{"formula": "InSe", "case": "2D sheet", "xc": "DFT (r2SCAN)", "calculated smallest direct gap [eV]": 2.049}
{"formula": "Mo4S7Se", "sg": "P3m1", "case": "-1% biaxial strain in the (0001) plane", "xc": "PBE+D3(BJ)", "hole mass (harmonic mean over directions) [m_e]": 1.063, "energy relative to the unstrained cell [meV/atom]": 3.319, "mean in-plane stress, positive in tension [GPa]": -2.839}
{"formula": "cristobalite-type BPO4", "sg": "I-4", "case": "+0.5% uniaxial strain along [100]", "xc": "DFT (r2SCAN)", "energy relative to the unstrained cell [meV/atom]": -0.035, "uniaxial stress, positive in tension [GPa]": 0.618}
{"formula": "BaPdF₄", "sg": "I4/mcm", "case": "under biaxial strain of -2.25% in the (110) plane", "xc": "RPBE", "calculated smallest direct gap [eV]": 1.199}
{"formula": "TiRuO₄", "sg": "P-42₁m", "case": "+1% uniaxial deformation along [001]", "xc": "DFT (PBE)", "mean transverse strain [%]": -0.365}
{"formula": "AlNbO₄", "sg": "Cmmm", "case": "under biaxial strain of -1% in the (001) plane", "xc": "HSE06@PBE", "calculated band gap [eV]": 3.44}
{"formula": "wurtzite CdTe", "sg": "P63mc", "measured": "CdTe (F-43m): highest zone-centre phonon 141 cm⁻¹ (Raman scattering)", "xc": "MACE-MPA-0+D3(BJ) (machine-learned potential)", "remark": "without LO-TO splitting", "top optical phonon [cm-1]": 142}
{"formula": "LiCd", "sg": "Pm-3m", "xc": "DFT (PBEsol)", "volume [Å³/atom]": 17.2}